Simulation summary

## In6AlSb2As5 (#8)
DFT (PBEsol) results
volume: 29.0 Å3/atom

## In3GaP2As2 (#156)
DFT (PBEsol) results
volume: 25.4 Å3/atom

## MnNiAgGe (#216)
AM05 results
volume: 13.8 Å3/atom

## Ge3Si3N8 (#174), -1.5% biaxial strain in the (0001) plane
PET-MAD-S 1.6+D3(BJ) (machine-learned potential) results
volume: 10.9 Å3/atom

## Bi3Se4Br (#12), -1.6% uniaxial strain along [010]
DFT (PBEsol) results
volume: 27.9 Å3/atom

## Sr2ZrSnO6 (Fm-3m)
DFT (PBEsol) results
volume: 13.7 Å3/atom

## wurtzite gallium arsenide (#186), +3.6% uniaxial strain along [0001]
DFT (PBE) results
volume: 24.6 Å3/atom
lab value: unstrained GaAs (F-43m): volume = 22.59 Å³/atom (diffraction)

## ReSSe (#160)
PBE+D3(BJ) results
volume: 17.8 Å3/atom

## w-boron nitride (#186)
MS2 results
volume: 5.8 Å3/atom
lab value: BN (F-43m): volume = 5.91 Å³/atom (diffraction)

## SrZnSn2O6 (P4/mmm)
rigid-ion Morse (force field) results
volume: 13.2 Å3/atom

## WMo3 (#65), -3% uniaxial strain along [010]
EAM (force field) results
volume: 15.6 Å3/atom

## VZn3 (#221)
DFT (PBEsol) results
volume: 13.2 Å3/atom
lab value: volume = 14.24 Å³/atom (diffraction)

## ScTiN2 (#156)
PET-OMat-S (machine-learned potential) results
volume: 10.5 Å3/atom

## Ti3Ta3Al2C4 (#164)
PET-OMat-S (machine-learned potential) results
volume: 13.2 Å3/atom

## SiSn (#156)
DFT (PBEsol) results
volume: 26.8 Å3/atom

## Ba4HfO6 (#167)
PET-OMat-S+D3(BJ) (machine-learned potential) results
volume: 18.5 Å3/atom